DFT results

We ran r²SCAN+rVV10 on lead(II) sulfide (PbS) in Pnma (300 K) and found that its phonon thermal conductivity along the a axis is 0.84 W m⁻¹ K⁻¹, its lattice thermal conductivity κ<sub>l</sub> in the b direction is 2.3 W m⁻¹ K⁻¹ and its phonon thermal conductivity parallel to c is 2.2 W m⁻¹ K⁻¹. Experimentally, PbS (Fm-3m) has a thermal conductivity of 3 W/(m K) (300 K, less the electrons' part, quoted experimental lattice conductivity) and a thermal conductivity of 2.24 W/(m K) (polycrystal, 295 K, less the electrons' part, from thermal diffusivity).

When DyBi<sub>2</sub>O<sub>4</sub>I in P4/mmm is calculated with DFT (r2SCAN) (remark: without LO-TO splitting), the top zone-centre optical mode is 537 cm^-1.